{"compound": "trigonal NiRuSi", "space_group": "No. 156", "method": "r²SCAN", "density of states N(E) averaged over approximately EF ± 0.4 eV [states/eV per atom]": 0.563}
{"compound": "orthorhombic Sn4In2NiSc2", "space_group": "No. 65", "method": "GGA-PBEsol", "elastic-constant Debye temperature TD [K]": 274.1}
{"compound": "gray tin (elemental tin)", "system": "rhodium at a substitutional site (Rh_Sn), 1/32 substitution", "method": "PBEsol+SOC", "density of states N(E) averaged over approximately EF ± 0.4 eV [states/eV per atom]": 0.249}
{"compound": "orthorhombic bismuth vanadium tetraoxide", "system": "(0 1 0) surface plane, d_slab = 5.9 Å", "method": "HISS", "calculated bandgap [eV]": 4.7}
{"compound": "HgCd3S4", "space_group": "Amm2", "method": "Stillinger-Weber (force field)", "Hill shear modulus [GPa]": 36.85, "Hill Young's modulus EH [GPa]": 92.48, "Poisson's ratio from the Hill-averaged bulk and shear moduli": 0.255, "longitudinal sound speed in the polycrystalline material [km/s]": 4.492, "transverse acoustic velocity vT in polycrystalline form [km/s]": 2.577, "elastic-constant Debye temperature TD [K]": 291.8}
{"compound": "tetragonal GaAg3Pd4", "space_group": "No. 139", "system": "(1 0 0) surface plane, d_slab = 10.4 Å", "method": "r²SCAN", "density of states N(E) averaged over approximately EF ± 0.2 eV [states/eV per atom]": 0.250}
{"compound": "Sc4Ga3Si", "space_group": "Pmm2", "system": "neutral Sc vacancy (next to 3 Ga and 4 Si), 32-atom cell, from the pure elements", "method": "HSE", "remark": "doubtful: it includes the strain energy of another functional's geometry", "E_form [eV]": 3.6}
{"compound": "cubic indium pyrosilicate", "space_group": "No. 227", "system": "cobalt on the indium site (Co_In), 1/8 substitution", "method": "GGA-PBEsol", "substitution energy E_sub [eV]": 2.8}
{"compound": "hexagonal InYMg", "space_group": "No. 189", "system": "zinc on the magnesium site (Zn_Mg), Zn doping level: 16.7%", "method": "optB88-vdW", "density of states N(E) averaged over approximately EF ± 0.4 eV [states/eV per atom]": 0.330}
{"compound": "Ag2CdSiS4", "space_group": "Pmn21", "system": "V substituting for Ag, 1 in 8", "method": "TPSSh", "remark": "doubtful: the moment doesn't fit the electron count, so bands are partly filled on this k-mesh", "calculated maximum bandgap in the neighbourhood of the Fermi energy [eV]": 0.484, "calculated E_gap (HOMO-LUMO) [eV]": 0.000, "net spin magnetic moment per cell [μ_B]": 3.75, "maximum local spin moment [μ_B]": 2.795, "measured": "undoped Ag2CdSiS4 (Pmn21): band gap = 2.56 eV (powder, diffuse reflectance)"}
{"compound": "BaPd2Sn2", "space_group": "P4/nmm", "system": "(100) surface, 7.1 Å film", "method": "GGA-PBEsol", "density of states N(E) averaged over approximately EF ± 0.2 eV [states/eV per atom]": 0.762}
{"compound": "tetragonal In5CoY", "space_group": "No. 123", "system": "neutral cobalt monovacancy (V_Co), 28-atom simulation cell", "method": "HSE", "density of states N(E) averaged over approximately EF ± 0.4 eV [states/eV per atom]": 0.341}
{"compound": "orthorhombic AuK2Sb", "space_group": "No. 63", "method": "HSE", "calculated maximum bandgap in the neighbourhood of the Fermi energy [eV]": 1.457, "calculated E_gap (HOMO-LUMO) [eV]": 1.457}
{"compound": "tetragonal InIr2Nb2", "space_group": "No. 127", "system": "(1 0 0) surface plane, d_slab = 11.5 Å", "method": "HSE", "remark": "doubtful: it includes the strain energy of another functional's geometry", "E_surf [J/m²]": 2.5}
{"compound": "CaLaPd4Ge2", "space_group": "P-6m2", "method": "PET-OMat-S (machine-learned potential)", "mean atomic volume [Å³ per atom]": 20}
{"compound": "monoclinic ZnAg2CaF8", "space_group": "No. 12", "system": "(0 1 0) surface plane, d_slab = 6.9 Å", "method": "GGA-PBEsol", "E_surf [J/m²]": 0.4}
{"compound": "rhombohedral CuAg", "space_group": "No. 166", "system": "nickel on the copper site (Ni_Cu) (site 2 of 3), Ni doping level: 20%", "method": "GGA-PBEsol", "density of states N(E) averaged over approximately EF ± 0.4 eV [states/eV per atom]": 0.455, "spin polarisation near the Fermi level [%]": -10.28, "net spin magnetic moment per cell [μ_B]": 0.187, "maximum local spin moment [μ_B]": 0.205}
{"compound": "monoclinic CdCu2SiS3Se", "space_group": "No. 8", "method": "r²SCAN", "lattice constant a [Å]": 7.821, "b-axis lattice constant [Å]": 7.804, "c-axis lattice parameter [Å]": 6.473}
{"compound": "tetragonal Rh2YAs2", "space_group": "No. 129", "method": "HSE", "density of states N(E) averaged over approximately EF ± 0.4 eV [states/eV per atom]": 0.414}
{"compound": "monoclinic Mo2V", "space_group": "No. 12", "system": "(0 0 1) surface plane, d_slab = 8.7 Å", "method": "r²SCAN", "average nearest-neighbor distance [Å]": 2.580, "slab thickness between the outermost nuclei [Å]": 6.462, "minimum atomic pair distance r_min [Å]": 2.554}
{"compound": "tetragonal Ag2Au9Mn", "space_group": "No. 123", "system": "neutral manganese-on-gold antisite defect (Mn_Au) (site 3 of 4), 24-atom cell, chemical potentials of the pure elements", "method": "vdW-DF-C09", "remark": "not the ground state; doubtful: it includes the strain energy of another functional's geometry", "E_form [eV]": 0.2}
{"compound": "orthorhombic AgAu5Sc6", "space_group": "No. 65", "system": "(0 1 0) surface plane, d_slab = 14.3 Å", "method": "r²SCAN", "work function [eV]": 3.7}
{"compound": "tetragonal Mo5W4Nb", "space_group": "No. 123", "method": "AM05", "density of states N(E) averaged over approximately EF ± 0.2 eV [states/eV per atom]": 0.577}
{"compound": "monoclinic Ga2FeY8", "space_group": "No. 12", "system": "(1 0 0) surface plane, d_slab = 8.5 Å", "method": "r²SCAN", "E_surf [J/m²]": 1.2}